Simulation summary

According to r2SCAN+D3(BJ), Mo$_{3}$S$_{4}$Se$_{2}$ in Cm, No. 8 (at 6 GPa) (remark: doubtful) has a CBM effective mass of 0.56 m₀.
At the BEEF-vdW level, MoRuCoAl in Pmmm (on the lattice of TaRuCoAl) shows a M$_{orb}$ for the most magnetic atomic species of 0.064 μ_B.
According to MACE-MPA-0 (machine-learned potential), Li7Mn5O12 in P2/m (-2% biaxial strain in the (100) plane) has a volume of 8.9 A^3/atom.
According to DFT-LDA, BaMoO4 in I41/a (at 16 GPa) has a CBM effective mass of 1.98 m₀.
According to r2SCAN+D3(BJ), GaInSSe in P3m1, No. 156 has a volume of 25.3 A^3/atom.
Experimentally, MgO (rocksalt, Fm-3m) at ambient pressure has a band gap of 7.5 eV (approximate value). At the DD-RSH-CAM level, B2 MgO (at 16 GPa) shows a calculated smallest direct gap of 8.133 eV.
As measured, HfNi (Cmcm) has a formation enthalpy of -96.6 kJ/mol (298 K, direct synthesis calorimetry). At the mBEEF level, CsCl-type HfNi shows a formation energy from the elements of -0.44 eV/atom.
In the lab, CuFeO3SeSr2 (P4/nmm) shows an ordered moment of 4.07 μB (for Fe, 1.5 K, neutron powder diffraction). According to HSE03, CuFeO$_{3}$SeSr$_{2}$ in P4/nmm, No. 129 has a maximum site-projected spin moment of 4.148 μ_B.
At the HSE06 hybrid DFT level, CaAuAs in P4/nmm (remark: doubtful: it includes the strain energy of another functional's geometry) shows a formation energy from the elements of -0.78 eV/atom.
At the MACE-MPA-0 (machine-learned potential) level, HgPbSSe in P3m1, No. 156 shows a volume of 33.3 A^3/atom.
According to HSE06 hybrid DFT, BeCd$_{3}$S$_{3}$Te in Amm2, No. 38 has a density ρ of 4.817 g/cc, a nearest-neighbor distance averaged over all atoms of 2.367 Å, an a-axis length of 4.133 Å, a length of lattice vector b of 8.121 Å and a mean Cd-site bond distance (CN = 4) of 2.592 Å.
According to r2SCAN meta-GGA, CsCl-type NiTi (remark: doubtful: two programs disagree under PBEsol) has an index of refraction at 589 nm of 3.171 and a k at 193 nm of 1.965.